Formula	Symmetry	Functional	Average volume per atom [Å^3/atom]	measured
α-PdSn2	-	RPBE	23.1	volume 21.37 Å³/atom (diffraction)
RbCu2VS4	Ama2, no. 40	HSE06+D3	21.4	volume 22.71 Å³/atom (293 K, diffraction)
cubic diamond (carbon)	-	optB88-vdW	5.7	volume 5.67 Å³/atom (293 K, diffraction)
BaHo2ZnO5	Pnma, no. 62	r2SCAN+D4	13.5	volume 13.85 Å³/atom (diffraction)
tetragonal tungsten disilicide	-	rev-vdW-DF2	13.6	volume 13.48 Å³/atom (diffraction)
GdScO3	Pnma	AM05	12.3	volume 12.47 Å³/atom (diffraction)
In4Se3	Pnnm	DFT-LDA	26.0	-
dicobalt boride	I4/mcm, no. 140	RPBE	8.9	volume 8.85 Å³/atom (diffraction)
2H-SnS2	P-3m1	rev-vdW-DF2	23.1	-
zinc-blende gallium phosphide	-	DFT-LDA	19.6	volume 20.24 Å³/atom (diffraction)
T′-Nd2CuO4	I4/mmm	DFT (r2SCAN)	13.7	volume 13.53 Å³/atom (diffraction)
LiBaB9O15	R-3c, no. 167	r2SCAN+D4	11.4	volume 11.43 Å³/atom (diffraction)
calomel (mercurous chloride)	-	HSEsol	27.4	volume 27.35 Å³/atom (diffraction)
tetragonal CsPb2Br5	-	revPBE	41.4	-
rock-salt sodium bromide	-	hybrid DFT (HSE06)	27.1	volume 26.64 Å³/atom (diffraction)
chalcopyrite AgAlS2	I-42d	AM05	20.9	volume 20.80 Å³/atom (diffraction)